Simulation summary

cubic double perovskite NbAlSr2O6; DSH; theoretical bandgap energy 5.56 eV
Sn2PtS3Se3 in P3m1, -2.4% uniaxial strain along [0001]; rVV10 (remark: without LO-TO splitting); highest Γ-point phonon frequency 299 cm-1
ordered InAs0.25P0.75 in #221, uniaxial strain ε = -1% along [110]; OFR2; V/N 21.0 Å³ per atom
InN in #216, pressure: 5 GPa; r²SCANh; theoretical Eg^dir 0.590 eV [lab value: InN (zincblende, F-43m) at ambient pressure: band gap 0.61 eV (direct)]
Al2Ga2InSb5 in #119; MS-B86bl; theoretical bandgap energy 0.36 eV
SnBeLi2Se4 in #82; r2SCAN (remark: without LO-TO splitting); highest Γ-point phonon frequency 464 cm-1
RbIBr2 in #194; LDA; elastic stiffness c44 -1.15 GPa
Ga2Zn2TbSr in #164; PBEsol; wavenumber of the lowest-lying optical phonon at the Brillouin zone centre (negative if imaginary) 79.13 cm-1
NbPdSi in I4mm; PBEsol; Debye temperature derived from elastic moduli 362.8 K
IrTiGeSi in #65; r2SCAN; V/N 14.4 Å³ per atom
SrCaS2 in R-3m, +3% biaxial strain in the (10-10) plane; r2SCAN; ε⊥ (normal to the (10-10) plane) -1.911 %
Zn2Pb2S3Se in #166; r2SCAN (remark: without LO-TO splitting); highest Γ-point phonon frequency 268 cm-1
RhGe2 in #225; WC (remark: without LO-TO splitting); highest Γ-point phonon frequency 182 cm-1
AlAsO4 in P3121; LDA; V/N 12.8 Å³ per atom [lab value: volume 13.61 Å³/atom (173 K, diffraction)]
V3NbIr4 in #139; SevenNet-0 (machine-learned potential); elastic stiffness c44 67.91 GPa; Voigt-Reuss-Hill Poisson ratio ν_VRH 0.422; speed of sound (longitudinal, polycrystalline) 4.785 km/s; transverse acoustic velocity vT in polycrystalline form 1.754 km/s; Debye temperature derived from elastic moduli 242.6 K
Ta2NbW3C3 in P3m1; r2SCAN; intrinsic resistivity at 300 K 13.4 micro-ohm cm